Calculated properties

Task: estimate the r²SCAN+rVV10 result for h-BN.
Answer: V/N 8.8 Å³ per atom
Experimentally, it has a volume of 9.04 Å³/atom (diffraction).

Task: estimate the r²SCAN result for SnRh4Sb [Cmcm].
Answer: V/N 15.9 Å³ per atom

Q: What does r²SCAN+U give for AlNi3O6 [R3]?
A: The V/N is 9.0 Å³ per atom.

Q: What does r²SCAN give for Sn2Ti3O10 [P-421m]?
A: The V/N is 11.1 Å³ per atom.

Task: estimate the r²SCAN result for VInO4 [Cmcm].
Answer: V/N 13.6 Å³ per atom
In the lab, VInO4 (Cmcm) shows a volume of 13.53 Å³/atom (diffraction).

Task: estimate the GGA-PBEsol result for VTi2ZnN2 [P63/mmc].
Answer: V/N 11.3 Å³ per atom

Q: What does r²SCAN give for Cu3LaSi2 [C2/m]?
A: The V/N is 16.4 Å³ per atom.

Q: What does r²SCAN give for SnMgCu2Se4 [I-42m]?
A: The V/N is 24.0 Å³ per atom.

Q: What does r²SCAN+U give for 2H-FeAgO2?
A: The V/N is 12.5 Å³ per atom.
Measurements on FeAgO2 (R-3m) find a volume of 12.39 Å³/atom (diffraction).

Q: What does r²SCAN+rVV10 give for gamma-MoC [P-6m2]?
A: The V/N is 10.3 Å³ per atom.

Q: What does r²SCAN give for YGa2 [P6/mmm]?
A: The V/N is 20.8 Å³ per atom.
Experimentally, YGa2 (P6/mmm) has a volume of 21.10 Å³/atom (diffraction).

Task: estimate the r²SCAN result for AlZnSbTe [R3m].
Answer: V/N 29.1 Å³ per atom